Computed values

Within r2SCAN+rVV10, the (0 0 1) facet of Hg2Br2ClF (Cm, no. 8) is found to have an electron affinity (EA) from the exchange-correlation functional used for the slab of 5.08 eV and an IP from the functional used for the slab of 7.33 eV.
Within r2SCAN+rVV10, the (001) surface of CuAl3P2Se2 (P-4m2) is found to have an electron affinity (EA) from the exchange-correlation functional used for the slab of 3.69 eV and an IP from the functional used for the slab of 4.85 eV.
The (10-14) facet of HgAl2O(BO3)2 (R32, no. 155) was studied in r2SCAN+rVV10, where its electron affinity (EA) from the exchange-correlation functional used for the slab equals 4.66 eV and its IP from the functional used for the slab equals 7.71 eV.
Within r2SCAN+rVV10, the (111) surface of double perovskite LiBa2ReO6 (Fm-3m) is found to have an electron affinity (EA) from the exchange-correlation functional used for the slab of 2.56 eV and an IP from the functional used for the slab of 4.85 eV.
Within DFT (r2SCAN), the (1 1 0) facet of zinc-blende gallium phosphide is found to have an electron affinity (EA) from the exchange-correlation functional used for the slab of 3.66 eV and an IP from the functional used for the slab of 5.51 eV. When it is measured, the electron affinity is 3.74 eV ((110) face, photoemission ionisation energy less the band gap) and the ionisation energy is 6.01 eV ((110) face).